Computed values

PBE+U run on KScHf2O6 (#121) finished: direction-averaged hole mass mh (harmonic mean) = 1.226 m₀
PBE run on Sn3Ge4C (#156), biaxially strained by -1.5% in the (10-10) plane finished: atomic volume = 24.3 Å³/atom
PBE run on hcp Ru (P63/mmc), -0.8% biaxial strain in the (10-10) plane finished: lowest zone-center optical phonon frequency (negative if imaginary) = 195.9 1/cm
MACE-MPA-0 (machine-learned potential) run on YAl3InN5 (#44) finished: lowest zone-center optical phonon frequency (negative if imaginary) = -233.7 1/cm
PBEsol run on Ba3SnO4, sheet, +1% uniaxial strain along a shortest lattice vector (remark: doubtful) finished: electron affinity χ = 2.89 eV
PBE run on In2TeSe, two-dimensional crystal, +1% in-plane biaxial strain (remark: doubtful) finished: valence band maximum below the vacuum level = 5.46 eV
PBEsol run on Co3Ge2Se2 (#166), uniaxial strain ε = +2.4% along [0001] finished: atomic volume = 14.4 Å³/atom
vdW-DF2 run on CdS, two-dimensional crystal finished: mean 2D Young's modulus = 55.35 N/m
PBEsol run on SnSiO4 (#5), +3% strain along [001], no Poisson relaxation finished: conduction-band effective mass = 0.66 m₀
r2SCAN run on Zr2InC MAX phase, biaxially strained by +2% in the (0001) plane finished: unit-cell edge length a = 3.429 Å, unit-cell edge length c = 14.89 Å, mass per unit volume = 6.775 g/cm3, average distance from each atom to its closest neighbor = 2.542 Å, shortest In–X distance (X in the first shell) = 3.189 Å, longest In–neighbour distance in the first coordination sphere = 3.429 Å [experiment: unstrained Zr2InC (MAX phase, P63/mmc): a = 3.34, c = 14.91 Å; unstrained Zr2InC (P63/mmc): density = 7.1 g/cm³ (theoretical density from lattice parameters)]
PBE run on Hf4CNS2 (P312) (remark: doubtful) finished: density of states N(E) averaged over approximately EF ± 0.4 eV = 0.327 states/eV per atom
PET-OMat-S (machine-learned potential) run on CaHoPd2 (#225), biaxially strained by +3% in the (001) plane (remark: not the ground state) finished: energy relative to the unstrained structure = 13.59 meV atom⁻¹, ⟨σ∥⟩ (tension positive) = 3.321 GPa
PBEsol run on NaCl-type TlBr (remark: without LO-TO splitting) finished: highest-frequency Γ mode without LO–TO splitting = 59 1/cm [experiment: TlBr (Pm-3m): zone-centre TO phonon = 43 cm⁻¹ (table mostly at 300 K)]
AM05+U run on ZrTiO4 (#65) finished: atomic volume = 11.7 Å³/atom
PBEsol run on MgZnSc4O8 (F-43m), on the lattice of MgZnIn4O8 finished: conduction-band effective mass = 0.47 m₀
SCAN run on RuNb2WC4 (#25) (remark: doubtful: it includes the strain energy of another functional's geometry) finished: formation energy = -0.06 eV/atom
SevenNet-l3i5 (machine-learned potential) run on InAlPAs (#25), biaxially strained by -3% in the (001) plane finished: energy relative to the unstrained structure = 13.60 meV atom⁻¹, ⟨σ∥⟩ (tension positive) = -2.941 GPa
PBEsol run on TaCo2 (#227), +1% biaxial strain in (111), no Poisson relaxation finished: density of states N(E) averaged over approximately EF ± 0.2 eV = 1.371 states/eV per atom, spin polarisation near the Fermi level = -21.81 %, largest local magnetic moment (spin contribution) = 0.414 μB, energy relative to the unstrained structure = 3.838 meV atom⁻¹
PBEsol run on pyrite-type TiO2 (Pa-3) finished: ν (Hill average) = 0.320, longitudinal wave velocity of the polycrystalline aggregate = 9.315 km/s, vt (polycrystal) = 4.797 km/s, Debye temperature derived from elastic moduli = 755.8 K [experiment: TiO2 (P42/mnm): transverse speed of sound = 5.14 km/s (Voigt-Reuss-Hill average of measured elastic constants); TiO2 (phase not stated): Poisson's ratio = 0.268 (single crystal), Debye temperature = 781 K (298 K, from elastic constants, sound velocities); TiO2 (rutile, P42/mnm): longitudinal speed of sound = 9.26 km/s (polycrystal, Hill average from single-crystal data)]
HSE03 run on InSbSeTe2, sheet (remark: doubtful) finished: electron affinity χ = 4.12 eV
PBE+D3(BJ) run on In2SbI (#186), biaxially strained by -1% in the (0001) plane (remark: doubtful) finished: average electronic part of the relative permittivity = 11.84, zero-frequency electronic refractive index (directional average) = 3.442
CHGNet 0.3.0+D3(BJ) (machine-learned potential) run on perovskite RbMnF3 (Pm-3m) finished: atomic volume = 15.6 Å³/atom
EAM (force field) run on AgCuAl2 (P2/m), +2.4% biaxial strain in the (001) plane (remark: doubtful: it relaxed to a cell whose proportions differ from the given one's by over 8%; without LO-TO splitting) finished: highest-frequency Γ mode without LO–TO splitting = 309 1/cm
PBE run on B20 RuGe (P213), -0.75% biaxial strain in the (001) plane (remark: doubtful: the gap is so narrow that the bands may be crossed or inverted) finished: calculated Eg^dir = 0.239 eV [experiment: unstrained RuGe (B20 cubic, P213): band gap = 0.15 eV (ceramic, electrical resistivity)]
LDA run on MoSiO4 (#65), in the MoGeO4 lattice finished: magnetic moment per atom = 0.00 μB/atom
PBE+U run on RbCdVF6 (Imma) finished: largest local magnetic moment (spin contribution) = 1.890 μB
PET-OMAD-S (machine-learned potential) run on β-Sn finished: lowest zone-center optical phonon frequency (negative if imaginary) = 40.62 1/cm
PBEsol run on hexagonal InGaO3 (P63/mmc), +2% biaxial strain in the (0001) plane finished: lowest zone-center optical phonon frequency (negative if imaginary) = 84.37 1/cm, average electronic part of the relative permittivity = 4.662, zero-frequency electronic refractive index (directional average) = 2.159
PBE+D3(BJ) run on Zr2Pt3Se10 (P-3m1) finished: mass per unit volume = 7.938 g/cm3, average distance from each atom to its closest neighbor = 2.586 Å, unit-cell edge length a = 3.747 Å, unit-cell edge length c = 26.79 Å, average nearest-neighbor distance at the 6-coordinate Zr site = 2.691 Å
PET-OMAD-S (machine-learned potential) run on zinc-blende GaAs (F-43m) finished: compression modulus = 64 GPa [experiment: bulk modulus = 75 GPa (cubic)]
MACE-MPA-0+D3(BJ) (machine-learned potential) run on Ga5Al3Se8 (#156), biaxially strained by +3% in the (0001) plane finished: atomic volume = 25.7 Å³/atom
PBEsol run on TiAl (#12) finished: atomic volume = 15.8 Å³/atom